ZrTa2HfN4 [Cmmm], at 3 GPa by WC -> cell volume per atom 11 Å³/atom
CsTe2O6 [R-3m], +1% biaxial strain in the (11-20) plane by GGA-PBEsol -> cell volume per atom 16 Å³/atom; vs measured: unstrained CsTe2O6 (R-3m): volume 15.55 Å³/atom (298 K, diffraction)
NbCoAl2 [I-4m2] by GGA-PBEsol -> cell volume per atom 14 Å³/atom
ordered TiSi0.5Ge0.5 [C2/m], -1.2% biaxial strain in the (001) plane by GGA-PBE -> cell volume per atom 15 Å³/atom
Gd3GaO6 [Cmc21] by PBE+U -> cell volume per atom 14 Å³/atom; vs measured: volume 13.89 Å³/atom (diffraction)
SbBN2 [P-3m1] by LDA -> cell volume per atom 14 Å³/atom
Pt2Ge [P63/mmc] by GGA-PBE -> cell volume per atom 16 Å³/atom
Hf3ZrN4 [Pm-3m] by revPBE -> cell volume per atom 12 Å³/atom
SnSi2 [I4/mmm] by GGA-PBEsol -> cell volume per atom 19 Å³/atom
Sn2GeSe3 [P-3m1], -2.25% biaxial strain in the (0001) plane by GGA-PBE -> cell volume per atom 25 Å³/atom
AgCu2Ge [Pm], -3% uniaxial strain along [010] by PET-OMAD-S (machine-learned potential) -> cell volume per atom 14 Å³/atom
half-Heusler LuNiBi [F-43m] by GGA-PBEsol -> cell volume per atom 21 Å³/atom
Ti2TaVSi4 [Pmm2], +1.5% biaxial strain in the (001) plane by SevenNet-0 (machine-learned potential) (remark: doubtful: it relaxed to a cell whose proportions differ from the given one's by over 8%) -> cell volume per atom 15 Å³/atom
GaSe [P63/mmc], started as wurtzite by LDA -> cell volume per atom 24 Å³/atom; vs measured: GaSe (P-6m2): volume 24.14 Å³/atom (diffraction)
TmCrB4 [Pbam] by GGA-PBE -> cell volume per atom 10 Å³/atom
Sn3Se2 [P21/m] by MACE-MPA-0 (machine-learned potential) (remark: doubtful: it relaxed to a cell whose proportions differ from the given one's by over 8%) -> cell volume per atom 30 Å³/atom